Sr2PdAuN (space group P4/mmm)
functional: PBEsol
heat of formation: -0.41 eV per atom

monoclinic zinc tungsten oxide, +2% strain applied along the [010] axis
functional: HSE06
remark: without LO-TO splitting
ω_max(Γ): 924 cm^-1
observed: unstrained ZnWO4 (wolframite, monoclinic, P2/c): highest zone-centre phonon 908 cm⁻¹ (powder, 300 K, Raman scattering)

SrMo2Si2C (space group P4/mmm)
functional: SOGGA11
cell volume per atom: 16.9 Å³/atom

orthorhombic TaNb2W2Ru (space group Cmmm, orthorhombic)
functional: PET-OMAD-S (machine-learned potential)
Hill shear modulus: 67.51 GPa
VRH Young's modulus: 184.3 GPa
Poisson's ratio (Hill): 0.365
polycrystalline longitudinal elastic wave velocity v_l: 4.712 km s⁻¹
S-wave velocity of the polycrystalline material: 2.172 km s⁻¹
θ_D from elastic constants: 288.1 K

tetragonal V3Cu2 (space group I4/mmm, tetragonal)
functional: vdW-DF2
DOS within ~0.2 eV of E_F: 0.775 states/eV per atom

β-germanium(IV) nitride, P = 5 GPa
functional: r2SCANh
theoretical minimum direct band gap: 3.855 eV

orthorhombic CsRbCaBrI3 (space group Imm2, orthorhombic), constrained to the CsRbCaClI3 lattice
functional: DD-RSH-CAM
theoretical minimum direct band gap: 6.454 eV

tetragonal ordered Mg0.5Cd0.25Hg0.25Se (space group I-42m, tetragonal)
functional: r2SCAN
static ε_r: 10.3